Computed values

Co1 Gd1 Ge3 (No. 107) | hybrid DFT (HSE06) (remark: without LO-TO splitting) | highest phonon wavenumber at q = 0 (without LO–TO splitting): 310 cm⁻¹
Mg2AgCl5 (Cmcm) | PBE0-1/3 (remark: without LO-TO splitting) | highest phonon wavenumber at q = 0 (without LO–TO splitting): 331 cm⁻¹
Ag1 Cu3 (No. 59) | MACE-MPA-0 (machine-learned potential) (remark: without LO-TO splitting) | highest phonon wavenumber at q = 0 (without LO–TO splitting): 206 cm⁻¹
Co4 Ni1 Pt3 (No. 8) | MACE-MPA-0 (machine-learned potential) (remark: without LO-TO splitting) | highest phonon wavenumber at q = 0 (without LO–TO splitting): 266 cm⁻¹
RuCo2NiAl2 (P3m1) | DFT (PBEsol) (remark: without LO-TO splitting) | highest phonon wavenumber at q = 0 (without LO–TO splitting): 400 cm⁻¹
SiO2 (I41/amd), started as I41/amd | r2SCAN+D3(BJ)-ATM (remark: without LO-TO splitting) | highest phonon wavenumber at q = 0 (without LO–TO splitting): 1264 cm⁻¹ [experiment: SiO2 (rutile (stishovite), P42/mnm): highest zone-centre phonon 967 cm⁻¹ (Raman scattering)]
Hg7 Se5 Te2 (No. 160) | Stillinger-Weber (force field) (remark: without LO-TO splitting) | highest phonon wavenumber at q = 0 (without LO–TO splitting): 212 cm⁻¹
Ag7 Ni3 (No. 12) | EAM (force field) (remark: without LO-TO splitting) | highest phonon wavenumber at q = 0 (without LO–TO splitting): 243 cm⁻¹
C9H5F3MoO3 (No. 1), at 8 GPa | rVV10 (remark: without LO-TO splitting) | highest phonon wavenumber at q = 0 (without LO–TO splitting): 3283 cm⁻¹ [experiment: C9H5F3MoO3 (P1) at ambient pressure: highest zone-centre phonon 3126 cm⁻¹ (ATR infrared spectroscopy)]
Ge2 S1 Sn1 Te2 (No. 164) | PET-MAD-S 1.6 (machine-learned potential) (remark: without LO-TO splitting) | highest phonon wavenumber at q = 0 (without LO–TO splitting): 185 cm⁻¹
Br8 Cd1 Cu4 Hg1 (No. 38) | DFT (PBEsol) (remark: without LO-TO splitting) | highest phonon wavenumber at q = 0 (without LO–TO splitting): 178 cm⁻¹
Mg5TeSe4 (Immm) | DFT (PBEsol) (remark: without LO-TO splitting) | highest phonon wavenumber at q = 0 (without LO–TO splitting): 290 cm⁻¹